First-principles data

We ran r2SCAN on In1 Mn1 in P6/mmm, No. 191 (+2% strain applied along the [11-20] axis) and found that its lowest ω_opt(Γ) (< 0 if imaginary) is 55.81 cm-1.
When P2 Sn1 Zn1 in R3m, No. 160 (with the lattice vectors of ZnSnAs2) is calculated with r2SCAN, the lowest ω_opt(Γ) (< 0 if imaginary) is 68.59 cm-1.
When B2 Nb4 Se1 Sn1 in P-6m2, No. 187 is calculated with r2SCAN, the lowest ω_opt(Γ) (< 0 if imaginary) is 90.29 cm-1.
When Cs1 F6 Na1 Se1 in P312, No. 149 ((0001) in-plane biaxial strain of -2%) is calculated with r2SCAN, the lowest ω_opt(Γ) (< 0 if imaginary) is 42.44 cm-1, the orientationally averaged electronic relative permittivity ε_r,∞ is 2.100, the directionally averaged long-wavelength refractive index is 1.449 and the linear birefringence (e-ray index minus o-ray index) is 0.000.
We ran r2SCAN on gamma-TeO2 (applied [010]–[001] shear of +1.5%) and found that its lowest ω_opt(Γ) (< 0 if imaginary) is 53.79 cm-1, its orientationally averaged electronic relative permittivity ε_r,∞ is 4.566 and its directionally averaged long-wavelength refractive index is 2.137. Measurements on unstrained TeO2 (P41212) find a refractive index of 2.26 (at 633 nm). Measurements on unstrained TeO2 (alpha, tetragonal paratellurite, P41212) find an electronic permittivity of 5.38 (single crystal, along c, 300 K, FT-IR reflectance).
When Rh2PtIn in P4/mmm is calculated with PBEsol, the lowest ω_opt(Γ) (< 0 if imaginary) is 116.0 cm-1, the e-ph resistivity at room temperature (I ∥ ab) is 11.94 μΩ cm, the c-axis ρ_e-ph at room temperature is 9.591 μΩ cm, the λ_e-ph is 0.290 and the 300 K electron mean free path is 8.541 nm.
When Cu2 Ge2 Sc1 Y1 in P3m1, No. 156 (with the lattice vectors of YScAu2Ge2) is calculated with SevenNet-l3i5 (machine-learned potential), the lowest ω_opt(Γ) (< 0 if imaginary) is 68.91 cm-1.
When Y4Au3Li in P4/mmm is calculated with HSE12s, the lowest ω_opt(Γ) (< 0 if imaginary) is 39.11 cm-1.
We ran r2SCAN on Mg1 Se2 Te2 Zn3 in P3m1, No. 156 ((0001) in-plane biaxial strain of -1.2%) and found that its lowest ω_opt(Γ) (< 0 if imaginary) is 31.07 cm-1.
When O4 Si1 Zn2 in Cmmm, No. 65 is calculated with PBEsol, the lowest ω_opt(Γ) (< 0 if imaginary) is 102.3 cm-1.
We ran SevenNet-0 (machine-learned potential) on Ba1 Cl4 F4 Sr3 in I4mm, No. 107 and found that its lowest ω_opt(Γ) (< 0 if imaginary) is 51.97 cm-1.
We ran r2SCAN+D3(BJ) on Ag2 B1 In1 S4 in I-4, No. 82 (+3% equibiaxial strain in (001), other strain components zero) and found that its lowest ω_opt(Γ) (< 0 if imaginary) is 31.59 cm-1, its orientationally averaged electronic relative permittivity ε_r,∞ is 6.779 and its directionally averaged long-wavelength refractive index is 2.604.
We ran PBEsol on Ba3 Lu4 O9 in R32, No. 155 (+2% equibiaxial strain in (0001), other strain components zero) and found that its lowest ω_opt(Γ) (< 0 if imaginary) is 12.71 cm-1, its orientationally averaged electronic relative permittivity ε_r,∞ is 4.369, its directionally averaged long-wavelength refractive index is 2.090 and its linear birefringence (e-ray index minus o-ray index) is 0.036.
We ran PET-OMAD-S (machine-learned potential) on Bi2 Sc1 V2 Zr1 in I4mm, No. 107 (with the lattice vectors of ScZrV2Sb2) and found that its lowest ω_opt(Γ) (< 0 if imaginary) is 71.89 cm-1.
We ran PET-OMAD-S (machine-learned potential) on Be2 Hg1 S4 Zn1 in P-42m, No. 111 (+1% equibiaxial strain in (001), other strain components zero) and found that its lowest ω_opt(Γ) (< 0 if imaginary) is 68.85 cm-1.
We ran r2SCAN on Ag1 Al1 F6 in R-3, No. 148 (remark: doubtful: a missing or small moment may come from starting with too little spin, or none) and found that its lowest ω_opt(Γ) (< 0 if imaginary) is -159.6 cm-1.
We ran PBEsol on Cs1 H4 N2 Rb1 in Pm, No. 6 ((001) in-plane biaxial strain of -3%) and found that its lowest ω_opt(Γ) (< 0 if imaginary) is 44.63 cm-1, its orientationally averaged electronic relative permittivity ε_r,∞ is 3.030 and its directionally averaged long-wavelength refractive index is 1.741.
When L12 TiPd3 ((111) in-plane biaxial strain of -1.5%) is calculated with HISS, the lowest ω_opt(Γ) (< 0 if imaginary) is 124.1 cm-1.
We ran PBEsol on chalcopyrite MgSiN2 in I-42d, No. 122 and found that its lowest ω_opt(Γ) (< 0 if imaginary) is 289.9 cm-1.
We ran PET-OMAD-S (machine-learned potential) on RbKPdH2 in I4mm and found that its lowest ω_opt(Γ) (< 0 if imaginary) is 51.96 cm-1.
When Cu2 S4 Si1 Sr1 in I-42m, No. 121 (+3.6% equibiaxial strain in (001), other strain components zero) is calculated with SevenNet-0 (machine-learned potential), the lowest ω_opt(Γ) (< 0 if imaginary) is -46.11 cm-1.
We ran r2SCAN on Mn1 Mo4 in R-3m, No. 166 (remark: not the ground state) and found that its lowest ω_opt(Γ) (< 0 if imaginary) is 160.7 cm-1.
We ran r2SCAN on In2 Ni1 Pd1 Zn2 Zr2 in P-4m2, No. 115 and found that its lowest ω_opt(Γ) (< 0 if imaginary) is 47.69 cm-1.
We ran r2SCAN+D3(BJ) on S3 Se3 Sn2 V1 in R3, No. 146 (+2.4% equibiaxial strain in (0001), other strain components zero) and found that its lowest ω_opt(Γ) (< 0 if imaginary) is 59.26 cm-1.
When TiIrCoGe in I-4m2 (+2% uniaxial strain along [001], other dimensions held) is calculated with r2SCAN, the lowest ω_opt(Γ) (< 0 if imaginary) is 115.2 cm-1.
When YHfZn2 in P4/mmm is calculated with PBEsol, the lowest ω_opt(Γ) (< 0 if imaginary) is 103.7 cm-1, the e-ph resistivity at room temperature (I ∥ ab) is 44.08 μΩ cm, the c-axis ρ_e-ph at room temperature is 98.79 μΩ cm, the λ_e-ph is 0.373 and the 300 K electron mean free path is 3.601 nm.
When In4 S1 Se1 in C2/m, No. 12 (+2% equibiaxial strain in (001), other strain components zero) is calculated with PBEsol, the lowest ω_opt(Γ) (< 0 if imaginary) is 37.74 cm-1.
When Al2 Ga3 In1 N6 in C222, No. 21 is calculated with r2SCAN, the lowest ω_opt(Γ) (< 0 if imaginary) is 150.4 cm-1, the mean phonon thermal conductivity κ_ph at a temperature of 300 K is 66.47 W/m·K and the isotropic average of the lattice thermal conductivity tensor at room temperature in the absence of isotopic disorder is 68.65 W/m·K.
We ran GFN1-xTB (tight binding) on rocksalt InAs in Fm-3m, No. 225 ((001) in-plane biaxial strain of +2%) and found that its lowest ω_opt(Γ) (< 0 if imaginary) is 177.3 cm-1.
We ran PBEsol on Ba1 C1 F1 in C2/m, No. 12 (+2.4% equibiaxial strain in (001), other strain components zero) and found that its lowest ω_opt(Γ) (< 0 if imaginary) is 52.90 cm-1, its orientationally averaged electronic relative permittivity ε_r,∞ is 2.939 and its directionally averaged long-wavelength refractive index is 1.714.
We ran r2SCAN on B2 Ir2 La1 N1 in I4/mmm, No. 139 and found that its lowest ω_opt(Γ) (< 0 if imaginary) is 102.9 cm-1.
We ran PBEsol on Cd3 Hg1 Te4 in R3m, No. 160 (2 GPa) and found that its lowest ω_opt(Γ) (< 0 if imaginary) is 17.59 cm-1.